Simulation summary

MnGaGe (P4/nmm), -3.6% biaxial strain in the (100) plane
functional: r²SCAN
volume: 15.0 Å³/atom

ordered MoSe₁.₂₅Te₀.₇₅ (P3m1)
functional: optB88-vdW
volume: 23.3 Å³/atom

NiCo₂Ge₂ (P3m1)
functional: LDA
volume: 12.2 Å³/atom

dipotassium disulfide (Immm)
functional: r²SCAN
volume: 32.7 Å³/atom

B₄N₃P (Cm), -1% biaxial strain in the (001) plane
functional: PBEsol
volume: 7.1 Å³/atom

B₅P₃Sb₂ (R3m), +1% biaxial strain in the (0001) plane
functional: HSE06
volume: 14.3 Å³/atom

1T-molybdenum ditelluride
functional: rVV10
volume: 26.6 Å³/atom
measured: MoTe2 (P63/mmc): volume 24.96 Å³/atom (diffraction)

Fr₂AsOClF₄ (I4mm)
functional: r²SCAN
volume: 24.1 Å³/atom

Ba₂SrAs₂ (P-3m1)
functional: PET-OMAD-S (machine-learned potential)
volume: 35.1 Å³/atom

Ti₄GaC₂Se (P-6m2)
functional: PBEsol
volume: 13.2 Å³/atom

LaSc₂Mg₃ (P4/mmm)
functional: LDA
volume: 24.5 Å³/atom

α-lithium oxide, +0.5% uniaxial strain along [001]
functional: rigid-ion Morse (force field)
volume: 8.2 Å³/atom
measured: unstrained Li2O (Fm-3m): volume 8.22 Å³/atom (diffraction)

PtNiCuAl₃ (P4mm)
functional: HSE06
volume: 13.1 Å³/atom

Rb5NaC2O6F2 (Pm)
functional: PBEsol
volume: 18.0 Å³/atom

IrO3 (P6322)
functional: HSE06
volume: 10.3 Å³/atom

LiCu₂VS₄ (P-42m)
functional: HSE06
volume: 22.1 Å³/atom

stannite copper zinc germanium sulfide, +1.6% uniaxial strain along [001]
functional: PBEsol
volume: 18.2 Å³/atom

Rb₂NaLiTe₂ (P-4m2)
functional: r²SCAN
volume: 35.3 Å³/atom

CdSn3O4 (Amm2), +1% biaxial strain in the (001) plane
functional: r²SCAN+D3(BJ)
volume: 17.1 Å³/atom

α-PbO2-type tin dioxide, +0.8% biaxial strain in the (001) plane
functional: CHGNet 0.3.0 (machine-learned potential)
volume: 12.5 Å³/atom
measured: unstrained SnO2 (P42/mnm): volume 11.92 Å³/atom (diffraction)

orthorhombic perovskite yttrium indium oxide, +1.5% biaxial strain in the (001) plane
functional: PBEsol
volume: 13.0 Å³/atom
measured: unstrained YInO3 (P63cm): volume 13.86 Å³/atom (diffraction)

Ca₂MgO₃ (Immm)
functional: r²SCAN+D4
volume: 12.3 Å³/atom

NaYIn₂Br₆ (R3)
functional: PBEsol
volume: 33.5 Å³/atom

NaCaCdInBr₆ (R3)
functional: PBEsol
volume: 31.1 Å³/atom